DFT results

double perovskite AlCa2NbO6 was studied in r²SCAN, where its electron effective mass m* equals 2.10 m_e. Within HSE06, O3PuTl [Fd-3m, #227] is found to have a calculated band-gap energy of 1.59 eV. Ti4SiBi2 [I4/mcm] was studied in r²SCAN, where its Ti 3d projected DOS at the Fermi level (states/eV per Ti atom) equals 1.39, its Si 3p projected DOS at the Fermi level (states/eV per Si atom) equals 0.049, its Bi 6s projected DOS at the Fermi level (states/eV per Bi atom) equals 0.010 and its Bi 6p projected DOS at the Fermi level (states/eV per Bi atom) equals 0.27. Within r2SCAN+rVV10 shifted to the HSE06 gap, HoS2Tl [R-3m, #166] is found to have a refractive index in the long-wavelength limit of 2.59, an ε_inf of 6.73, a real part of the complex refractive index at 589 nm of 2.77, a double refraction at long wavelengths of 0.087, an optical anisotropy Δn (589 nm) of 0.108 and a direct absorption onset at α = 1 μm⁻¹ of 3.25 eV. NaCu2TeCl8 [P-1] was studied in r2SCAN+rVV10, where its Cu magnetic moment equals 0.35 Bohr magnetons. Ir3Lu5 [P6_3/mcm, #193] was studied in r²SCAN, where its ε′(633 nm) equals -4.0 and its absorptive part ε2 of the complex permittivity for 633 nm light equals 25. Within r²SCAN, Cu2GdSi2 [I4/mmm, #139] is found to have a reflectivity at 450 nm of 49 %, a reflectivity at 550 nm of 47 %, a reflectivity at 633 nm of 50 % and a reflectivity at 650 nm of 50 %. ThGeSe [I4/mmm] was studied in r²SCAN, where its interband part of Im ε(ω) at a photon energy of 3 eV equals 14 and its interband part of Im ε(ω) at a photon energy of 5 eV equals 13. Se2TeZr [P2_1/m, #11] was studied in r2SCAN+rVV10, where its ratio of absorption cross-section to particle volume for a small sphere suspended in water at wavelengths of 400 to 700 nm equals 8.1 μm²/μm³ and its ratio of absorption cross-section to particle volume for a small sphere suspended in water at wavelengths of 700 to 1350 nm equals 1.6 μm²/μm³. Ge2In3PdY3 [P-62m, #189] was studied in r²SCAN, where its ε′(633 nm) equals 6.3 and its absorptive part ε2 of the complex permittivity for 633 nm light equals 22. Experimentally, AgAsCa (P-62m) has a volume of 21.32 Å³/atom (diffraction). AgAsCa [P6_3/mmc, #194] was studied in r²SCAN, where its V/N equals 22.4 Å³/atom. MnNTiV [I4mm, #107] was studied in r²SCAN, where its shortest Mn–N bond length equals 1.90 Å, its shortest V–N bond length equals 1.99 Å and its shortest Ti–N bond length equals 2.14 Å. Rb2S7SrU2 [I4/mmm, #139] was studied in r2SCAN+rVV10, where its heat of formation equals -1.71 eV/atom. C15H9BrClF4IO3 [P-1, #2] was studied in r2SCAN+rVV10, where its 2p-projected electron count per F site in the occupied bands equals 5.2 and its DOS-weighted average of E − E_VBM over occupied F 2p states equals -6.52 eV. Within r²SCAN, Ni5Rh4Zn [C2/m, #12] is found to have a principal component of the electric field gradient at the zinc site of 1.83 ×10²¹ V/m², a zinc electric field gradient (EFG) asymmetry parameter of 0.82, an unsigned quadrupole coupling constant (QCC) of Zn of 5.39 MHz and a highest pure quadrupole resonance frequency of zinc of 1.47 MHz. ClErH2O2 [P2_1/m, #11] was studied in r2SCAN+rVV10, where its 5d-projected electron count per Er site in the occupied bands equals 1.2, its DOS-weighted average of E − E_VBM over occupied Er 5d states equals -2.98 eV, its 2p-projected electron count per O site in the occupied bands equals 4.9, its DOS-weighted average of E − E_VBM over occupied O 2p states equals -2.94 eV, its 1s-projected electron count per H site in the occupied bands equals 0.3 and its DOS-weighted average of E − E_VBM over occupied H 1s states equals -5.65 eV.